First-principles data

r2SCAN gives WCr₇Ba₂₄O₄₈ in No. 8 a volume of 20 Å³ per atom. r2SCAN gives Ni₂ErB in No. 62 a volume of 12 Å³ per atom. r²SCAN+rVV10 gives Cd₂MgTe₃ in No. 9 a volume of 34 Å³ per atom. r2SCAN predicts that Ru15CuB24 in P3m1 has a volume of 9 Å³ per atom. r2SCAN predicts that WNb₂MnLi₄O₁₂ in No. 1 has a volume of 10 Å³ per atom. r²SCAN+rVV10 gives SnB₂O₃F₂ in No. 157 a volume of 10 Å³ per atom. r²SCAN+rVV10 predicts that PbPd₄GeAs₂ in No. 44 has a volume of 18 Å³ per atom. r2SCAN predicts that Ta₁₁O₂ in No. 1 has a volume of 16 Å³ per atom. r²SCAN+rVV10 predicts that Bi₄Dy₅Te in No. 87 has a volume of 30 Å³ per atom. r2SCAN gives Ni2Rh13 in P-1 a volume of 14 Å³ per atom. r²SCAN+rVV10 gives GaHgSbTe in No. 25 a volume of 32 Å³ per atom. HSE06 predicts that Ta₁₂Ag₃NaO₃₂ in No. 16 has a volume of 11 Å³ per atom. r2SCAN predicts that Sc₂Y₂Ge₂O in No. 139 has a volume of 20 Å³ per atom. r²SCAN+rVV10 predicts that C₃S₈ in No. 2 has a volume of 20 Å³ per atom. Measurements on it find a volume of 20.98 Å³/atom (diffraction). r²SCAN+U gives Cu₂Sr₅O₈ in No. 139 a volume of 14 Å³ per atom. r²SCAN+rVV10 gives MgAg₂GeO₄ in No. 7 a volume of 14 Å³ per atom. r2SCAN gives Mn13Ge2 in P-1 a volume of 15 Å³ per atom. PBEsol gives CaAc3 in P63/mmc a volume of 42 Å³ per atom. HSEsol gives HgSrS₂ in No. 12 a volume of 27 Å³ per atom. r²SCAN+rVV10 predicts that Zn₄CdSe₅ in No. 82 has a volume of 23 Å³ per atom. r2SCAN predicts that Ni₄Hf₃As₄ in No. 6 has a volume of 16 Å³ per atom. r2SCAN predicts that Ag₃SrSb₂ in No. 12 (without spin polarization) has a volume of 25 Å³ per atom. r2SCAN predicts that Cs₂SiS₃ in No. 12 has a volume of 34 Å³ per atom. r2SCAN gives Ba4BiFeO8 in Cmmm a volume of 16 Å³ per atom. r2SCAN gives Pd₂₄RhCo₇ in No. 221 a volume of 14 Å³ per atom. r²SCAN+rVV10 gives HgC₃N₂H₆Cl₂ in No. 70 a volume of 11 Å³ per atom. As measured, it has a volume of 11.42 Å³/atom (123 K, diffraction). r2SCAN gives SrLiP in No. 194 a volume of 22 Å³ per atom. r2SCAN predicts that Hf2MoAl in P4/mmm has a volume of 19 Å³ per atom. r2SCAN predicts that Ga₂Mn₅Si in No. 12 has a volume of 13 Å³ per atom. HSE06 gives Nd3NS3 in Pnma a volume of 23 Å³ per atom. r2SCAN gives Li2BrCl in P4/mmm a volume of 19 Å³ per atom. HSE06+D3 predicts that AlSiTe in No. 166 has a volume of 26 Å³ per atom.